Simulation summary

## CrCoSi (Pnma)
r2SCAN+DMFT at 600 K with a fixed double counting results
daylight transmittance of a metal's 10 nm film by DMFT: 26 %
paramagnet's gap in DMFT's optics: 0.0 eV
weight of the conductivity under 0.5 eV by DMFT, as a share of the bands': 89 %
absorption coefficient at 5000 nm by DMFT: 17.9 per μm
reflectance at 5000 nm by DMFT: 76 %
solar absorptance of a flat surface by DMFT: 43.7 %

## chalcopyrite CuAlS2, temperature: 300
HSE06 results
lattice thermal conductivity along c at 300 K by the Boltzmann equation in HSE06: 6.15 W/(m K)

## LaY3Sc4O12 (Pm, no. 6)
HSE06 results
net moment: 0.00 μB per atom

## SrSnGeO5 (C2/c)
HSE06 results
energy of formation: -2.14 eV per atom

## GaAs
r2SCANh results
remark: without LO-TO splitting
top optical phonon: 269 cm⁻¹
measured: highest zone-centre phonon = 269 cm⁻¹ (far-infrared ellipsometry)

## Li3Sc5O8 (R-3m, no. 166)
r²SCAN results
net moment: 0.00 μB per atom

## La4Cu2O(101) surface (I4/mmm, no. 139)
r²SCAN results
work function: 2.60 eV

## Heusler Co2TiAl(110) surface
r²SCAN results
work function: 4.51 eV